Simulation summary

crystal, space group, theory, remark, result, experimental value
MnO₃Sr, R3̄c, DFT-PBEsol, not the ground state, "second-order elastic constant C13 110.1 GPa; second-order elastic constant C33 332.7 GPa; second-order elastic constant C44 92.69 GPa; largest on-site spin moment 2.458 μB; Poisson's ratio from the Hill-averaged bulk and shear moduli 0.329; speed of sound (longitudinal, polycrystalline) 6.949 km/s", "MnO3Sr (Pm-3m): ordered moment = 2.6 μB (for Mn, 77 K, neutron diffraction)"
Ca₂Ir₂Pb, Immm, DFT (LDA), -, D(E) averaged from about 0.2 eV below to about 0.2 eV above EF 0.533 states/eV per atom, -
AuPt₂Sr₆, P3̄1m, DFT-HSE06, -, D(E) averaged from about 0.2 eV below to about 0.2 eV above EF 0.424 states/eV per atom, -
Ag₂SSe₃SiZn, P1, DFT-HSE06, -, "E_rel (reference: Cm ordering, 67% unlike pairs) -33.40 meV/atom", -